DFT results

Formula	Space group	System	Functional	Remark	Atomic volume [Å³/atom]	expt.
Nb3Br8	R-3m	+2% (0001) biaxial strain	SevenNet-l3i5+D3(BJ) (machine-learned potential)	-	26.4	unstrained Nb3Br8 (R-3m): volume = 25.64 Å³/atom (diffraction)
CsBaBr3	Pnma	-	PET-OMat-S (machine-learned potential)	-	47.4	-
InGa2N3	Cm	+1% (100) biaxial strain	PET-OMAD-S+D3(BJ) (machine-learned potential)	-	12.6	-
WMoS4	P-6m2	-	PBE+D3(BJ)	-	17.3	-
LaH2F	P6/mmm	-3% uniaxial strain along [11-20]	SevenNet-l3i5+D3(BJ) (machine-learned potential)	-	16.3	-
TiSi	Fm-3m	-	DFT (r2SCAN)	-	16.5	-
Ba3Pb3Ta4S16	C2/m	-	DFT (PBEsol)	-	27.4	-
InAlN2	R3m	8 GPa	PET-OMat-S (machine-learned potential)	-	12.6	-
wurtzite ZnTe	-	-	CHGNet 0.3.0 (machine-learned potential)	-	29.6	volume = 27.59 Å³/atom (diffraction)
MgCo6Ge6	P6/mmm	-0.5% biaxial strain in the (10-10) plane	SevenNet-0 (machine-learned potential)	-	13.1	unstrained MgCo6Ge6 (P6/mmm): volume = 13.27 Å³/atom (diffraction)
stishovite (SiO2)	P42/mnm	-	non-SCC DFTB (tight binding)	-	7.5	volume = 7.77 Å³/atom (diffraction)
CoPt2Ni	Pmmm	-	DFT (PBEsol)	-	12.9	-
HfTi2Nb2N5	R3m	-	DFT (r2SCAN)	-	10.4	-
PbTe	P6_3/mmc	-	rSCAN	-	43.2	PbTe (Fm-3m): volume = 33.90 Å³/atom (diffraction)
MoVS4	P-6m2	1.5 GPa	DFT (LDA)	doubtful	15.9	-
Mn2Co2N	Cmmm	-	DFT (PBEsol)	-	9.9	-
SnZn4SSe4	C2/m	-	DFT (PBEsol)	-	19.4	-
Ta2Nb3CN4	Amm2	-	DFT (PBEsol)	-	10.8	-
GeSiN2O	Cm	-	DFT (PBE)	-	13.1	-
3C-AlN	-	-	PET-OMAD-S (machine-learned potential)	-	10.5	AlN (P63mc): volume = 10.43 Å³/atom (diffraction)
calcite-type VBO3	-	-	DFT (r2SCAN)	-	9.0	volume = 8.64 Å³/atom (diffraction)
Ga6P3As2Sb	Cm	-1% biaxial strain in the (010) plane	MACE-MPA-0+D3(BJ) (machine-learned potential)	-	22.1	-
Rb2SrSnIBr5	Pmmm	-	DFT (PBEsol)	-	41.3	-
PtNiSi2	Pmc2_1	-1.2% uniaxial strain parallel to [010]	PET-OMAD-S (machine-learned potential)	-	13.3	-
NbAs	I4_1md	-3% (100) biaxial strain	DFT (PBE)	-	17.2	unstrained NbAs (I41md): volume = 17.39 Å³/atom (diffraction)
FeNiO3	R-3	+2% (10-10) biaxial strain	PET-OMat-S (machine-learned potential)	-	10.4	-
LiMg6InO8	P4/mmm	+0.75% biaxial strain in the (110) plane	MACE-MPA-0 (machine-learned potential)	-	10.2	-
HfTi2	C2/m	-	DFT (r2SCAN)	-	19.0	-
MnHgO2	P63/mmc	-	PBE+U	-	14.5	-
SiMo4Ge7	Pm	+1.5% (001) biaxial strain	PET-OMAD-S (machine-learned potential)	-	15.6	-
cubic PbTiO3	Pm-3m	relaxed from Pmmm	PW91	-	12.4	PbTiO3 (P4mm): volume = 12.62 Å³/atom (298 K, diffraction)
Hf3ZrO8	P1	-	MACE-MPA-0 (machine-learned potential)	-	11.4	-